{"compound": "C14 Fe2W", "method": "revPBE", "remark": "doubtful", "density of states within about 0.4 eV of the Fermi level [states/eV per atom]": 1.038, "spin polarisation near the Fermi level [%]": 10.21, "largest spin moment on one atom [μB]": 1.316}
{"compound": "(11-20)-oriented NiRu surface", "space_group": "R-3m", "system": "5.2 Å film", "method": "WC", "surface energy [J/m²]": 3.2}
{"compound": "Be2Pb2As3P", "space_group": "R3m", "method": "DFT-r2SCAN", "density of states within about 0.4 eV of the Fermi level [states/eV per atom]": 0.095}
{"compound": "TiVN2", "space_group": "P4/mmm", "method": "DFT (LDA)", "remark": "doubtful: it includes the strain energy of another functional's geometry", "energy of formation [eV per atom]": -1.8}
{"compound": "(100)-oriented FeCo2Ni3 surface", "space_group": "C2/m", "system": "6.0 Å film", "method": "DFT-PBEsol", "net moment [μB per atom]": 1.4}
{"compound": "LiHf2Rh4In", "space_group": "R-3m", "system": "neutral Rh vacancy (next to 4 Hf, 1 In, 3 Li and 6 Rh), 32-atom cell", "method": "DFT-r2SCAN", "density of states within about 0.4 eV of the Fermi level [states/eV per atom]": 0.345}
{"compound": "TiTaSiGe", "space_group": "Pmm2", "method": "PET-OMAD-S (machine-learned potential)", "bulk modulus [GPa]": 157}
{"compound": "(11-20)-oriented CdZnSe2 surface", "space_group": "R3m", "system": "8.3 Å film", "method": "DFT-PBEsol", "mean distance to the nearest neighbour [Å]": 2.454, "distance between the film's outermost nuclei [Å]": 6.944, "shortest distance between two atoms [Å]": 2.386}
{"compound": "2H-SiC", "space_group": "P63mc", "system": "(10-10) surface, 8.0 Å film, hydrogen-capped", "method": "HSE06@PBE", "calculated smallest direct gap [eV]": 4.220, "measured": "bulk SiC (3C, F-43m): smallest direct gap 6.0 eV (298 K)"}
{"compound": "InGaTe2", "space_group": "P6_3mc", "system": "isolated sheet, 2 layers", "method": "r2SCAN+D3(BJ)-ATM", "mean electron mass [electron masses]": 0.29}
{"compound": "BaSrBi", "space_group": "Imm2", "method": "PET-MAD-S 1.6+D3(BJ) (machine-learned potential)", "bulk modulus [GPa]": 26}
{"compound": "beta-tin Si", "method": "DFT-PBEsol", "density of states within about 0.4 eV of the Fermi level [states/eV per atom]": 0.387}
{"compound": "HgZnTe2", "space_group": "P3m1", "method": "DFT-PBEsol", "lattice constant a [Å]": 4.434, "lattice constant c [Å]": 7.326}
{"compound": "rhombohedral ZnIn2S4", "space_group": "R3m", "system": "Sn substituting for In (6-fold site), 25% Sn", "method": "PBE+D3(BJ)", "remark": "doubtful", "net spin moment of the cell [μB]": 0.225, "largest spin moment on one atom [μB]": 0.056}
{"compound": "Nb2CAs MAX phase", "space_group": "P6_3/mmc", "system": "P on the As site, 1 in 8", "method": "DFT-r2SCAN", "lattice constant a [Å]": 3.339, "lattice constant c [Å]": 11.83, "mean distance from the doped site to its 6 nearest neighbours [Å]": 2.619, "change in volume per atom [%]": -0.622}
{"compound": "(11-20)-oriented In3PAs2 surface", "space_group": "P3m1", "system": "8.6 Å film", "method": "DFT-PBE", "electron affinity [eV]": 4.1}
{"compound": "In4AlP5", "space_group": "Imm2", "system": "(100) surface, 6.2 Å film", "method": "DFT-PBE", "calculated band gap [eV]": 0.8, "measured": "Al0.2In0.8P (P63mc): band gap 1.8 eV (nanostructure, 300 K, broad cathodoluminescence peak assigned to the shell)"}
{"compound": "Zn6S5Se", "space_group": "P3m1", "system": "As on the S site (site 5 of 5), 1 in 20", "method": "DFT (LDA)", "remark": "doubtful: the moment doesn't fit the electron count, so bands are partly filled on this k-mesh", "net spin moment of the cell [μB]": 0.554, "largest spin moment on one atom [μB]": 0.269}
{"compound": "Ba3Ti2NbO9", "space_group": "P-3m1", "method": "RPBE", "remark": "doubtful: it includes the strain energy of another functional's geometry", "energy of formation [eV per atom]": -3.0}
{"compound": "Bi2Sb2Se3Te3", "space_group": "Cm", "method": "PBE+D3(BJ)", "lattice constant a [Å]": 7.286, "lattice constant b [Å]": 4.206, "lattice constant c [Å]": 19.58, "density [g/cm³]": 7.147, "mean distance to the nearest neighbour [Å]": 2.978, "mean distance from Te to its 3 nearest neighbours [Å]": 3.003}
{"compound": "(11-20)-oriented Cd2PCl surface", "space_group": "R3m", "system": "6.5 Å film", "method": "DFT-r2SCAN", "mean distance to the nearest neighbour [Å]": 2.465, "distance between the film's outermost nuclei [Å]": 4.880, "shortest distance between two atoms [Å]": 2.409}
{"compound": "(0001)-oriented Y2O3 surface", "space_group": "R-3c", "system": "7.5 Å film", "method": "PBE0@PBE", "ionization potential [eV]": 5.8}
{"compound": "Sn4PbGe3Se8", "system": "isolated sheet", "method": "PET-MAD-S 1.6 (machine-learned potential)", "remark": "doubtful: it relaxed to a cell whose proportions differ from the given one's by over 8%", "energy of mixing from SnGeSe2 and SnPbSe2 as such sheets [meV/atom]": -0.329}
{"compound": "Sc2PtZn", "space_group": "Fm-3m", "system": "(110) surface, 6.9 Å film", "method": "DFT-PBE", "remark": "doubtful: it includes the strain energy of another functional's geometry", "surface energy [J/m²]": 1.2}
{"compound": "(110)-oriented chalcopyrite CuInSe2 surface", "space_group": "I-42d", "system": "8.2 Å film", "method": "DFT (LDA)", "ionization potential [eV]": 5.3, "measured": "CuInSe2 (I-42d): ionisation energy 5.65 eV (single crystal, (011) face, photoelectron spectroscopy)"}
{"compound": "InGa3Se4", "space_group": "P3m1", "system": "Bi substituting for Se (site 3 of 4), 1 in 16", "method": "PBE+rVV10L", "remark": "doubtful: the moment doesn't fit the electron count, so bands are partly filled on this k-mesh", "net spin moment of the cell [μB]": 0.780, "largest spin moment on one atom [μB]": 0.141}
{"compound": "MoSTe", "space_group": "R3m", "system": "isolated sheet, 4 layers", "method": "DFT (LDA)", "remark": "doubtful", "work function [eV]": 6.1}
{"compound": "CrSBr", "space_group": "Pmmn", "system": "isolated sheet, 2 layers", "method": "HSE03", "calculated band gap [eV]": 1.6, "measured": "CrSBr (Pmmn): optical gap 1.33 eV (film, 1 layer, 4 K, micro-photoluminescence)"}
{"compound": "InGaP2", "space_group": "P3m1", "system": "neutral In-site vacancy, 36-atom cell, from the pure elements", "method": "PET-OMat-S+D3(BJ) (machine-learned potential)", "defect formation energy [eV]": 3.6}
{"compound": "L10 PdPt", "system": "neutral Pt-site vacancy, 32-atom cell, Pd-rich", "method": "DFT-PBE", "defect formation energy [eV]": 1.2}
{"compound": "(001)-oriented WMo2 surface", "space_group": "Fmmm", "system": "13.4 Å film", "method": "rev-vdW-DF2", "work function [eV]": 4.7}
{"compound": "SrFCl", "space_group": "P6_3/mmc", "method": "SevenNet-0 (machine-learned potential)", "energy of formation [eV per atom]": -3.2}